Simulation summary

| Formula | Symmetry | System | lab value | Theory | Computed band gap [eV] |
|---|---|---|---|---|---|
| NiAs-type vanadium monophosphide(10-10) surface | - | film 10.7 angstroms in thickness | - | PW91 | 0.00 |
| 4H-copper(0001) surface | - | film 14.5 angstroms in thickness | bulk Cu (Fm-3m): band gap 0 eV (a metal, no gap) | RPBE | 0.00 |
| Rb2ClI(110) surface | P4/mmm | film 11.7 angstroms in thickness | - | HSE06@PBE | 4.44 |
| KAlMo2O8 (potassium aluminium molybdate) | P-3m1 | - | - | HSE06@PBE | 5.79 |
| double perovskite Cs2AgInF6 | - | - | - | DFT-LDA | 1.81 |
| Ag2LiCl2Br(11-20) surface | P3m1 | film 3.8 angstroms in thickness | - | HSE | 3.93 |
| SnGe3 | I-42d | - | - | GGA-PBE | 0.00 |
| Zn3S2Se | R3m | - | - | HSEsol | 2.70 |